{"compound": "tetragonal IrCu₃Al₄", "space_group": "#123", "method": "LDA", "calculated E_gap [eV]": 0.0}
{"compound": "orthorhombic BaYCuS₂Te", "space_group": "#63", "system": "fixed BaLaCuS₂Te cell", "method": "PBEsol", "calculated E_gap [eV]": 0.6}
{"compound": "HfMo8", "space_group": "I4/mmm", "method": "HISS", "calculated E_gap [eV]": 0.0}
{"compound": "hexagonal CeCo₃B₂", "space_group": "#191", "system": "+2% (0001) biaxial strain", "method": "PBEsol+SOC", "calculated E_gap [eV]": 0.0, "experimental value": "unstrained CeCo3B2 (P6/mmm): band gap = 0 eV (a metal, no gap)"}
{"compound": "tetragonal Zr₂FeGaC", "space_group": "#123", "method": "HSE06", "remark": "not the ground state", "calculated E_gap [eV]": 0.0}
{"compound": "tetragonal Gd₄BiSbO₄", "space_group": "#123", "method": "HSE06", "calculated E_gap [eV]": 0.0}
{"compound": "B-Ta₂O₅", "system": "[100] axis strained uniaxially by -1.5%", "method": "GW (G₀W₀@r2SCAN)", "calculated E_gap [eV]": 4.8, "experimental value": "unstrained Ta2O5 (Amm2): band gap = 4.0 eV (powder, diffuse reflectance)"}
{"compound": "orthorhombic Li₂MgF₄", "space_group": "#65", "method": "HSE06", "calculated E_gap [eV]": 10.1}
{"compound": "orthorhombic Mn₄PdFe", "space_group": "#38", "method": "TASK", "calculated E_gap [eV]": 0.0}
{"compound": "Rb3K2LiSb2", "space_group": "R-3m", "method": "HSE06", "calculated E_gap [eV]": 1.1}
{"compound": "orthorhombic Sc₆ZrTi", "space_group": "#25", "method": "r²SCAN", "calculated E_gap [eV]": 0.0}
{"compound": "Cr2Ir2CoNi", "space_group": "Pm", "method": "LDA", "calculated E_gap [eV]": 0.0}
{"compound": "HfTiNi2Si2", "space_group": "R3m", "system": "-1% biaxial strain in the (0001) plane", "method": "DD-r2SCANH", "calculated E_gap [eV]": 1.0}
{"compound": "orthorhombic ScInSi₂O₇", "space_group": "#74", "system": "-1% (001) biaxial strain", "method": "r²SCAN", "calculated E_gap [eV]": 3.5}
{"compound": "rhombohedral TiNBr", "space_group": "#166", "system": "fixed ZrNBr cell", "method": "DSH", "calculated E_gap [eV]": 2.6}
{"compound": "RbVBr6", "space_group": "F-43m", "system": "+4.5% uniaxial strain along [001], other dimensions held", "method": "r²SCAN", "calculated E_gap [eV]": 0.4}
{"compound": "cubic KPtF₃", "space_group": "#221", "method": "HSE06", "calculated E_gap [eV]": 0.0}
{"compound": "tetragonal In₄GaN₅", "space_group": "#87", "system": "[100] axis strained uniaxially by +1.6%", "method": "LAK", "calculated E_gap [eV]": 0.9, "experimental value": "Ga0.2In0.8N (alloy, P63mc): band gap = 0.98 eV (film, 10 K, photoluminescence)"}
{"compound": "rhombohedral CoPtGeSi₃", "space_group": "#160", "method": "HSE12+SOC", "calculated E_gap [eV]": 0.0}
{"compound": "tetragonal Au₁₅AgSn₄", "space_group": "#123", "system": "fixed Pd₁₅AgSn₄ cell", "method": "HISS", "calculated E_gap [eV]": 0.0}
{"compound": "trigonal CsHgAlF₆", "space_group": "#149", "method": "SCAN0", "calculated E_gap [eV]": 6.3}
{"compound": "tetragonal ZrTiFe₂Ir₂Ga₂", "space_group": "#115", "system": "ordering with P4̄m2 symmetry, 100% of pairs unlike", "method": "HSE06", "calculated E_gap [eV]": 1.3}
{"compound": "rhombohedral Co₄NiVS₈", "space_group": "#160", "system": "+3% (0001) biaxial strain", "method": "r2SCAN+rVV10", "remark": "doubtful: the gap is so narrow that the bands may be crossed or inverted", "calculated E_gap [eV]": 0.1}
{"compound": "rhombohedral CH₆F₆N₃As", "space_group": "#166", "method": "r2SCAN+D3(BJ)", "remark": "doubtful: two programs disagree under rVV10", "calculated E_gap [eV]": 4.1}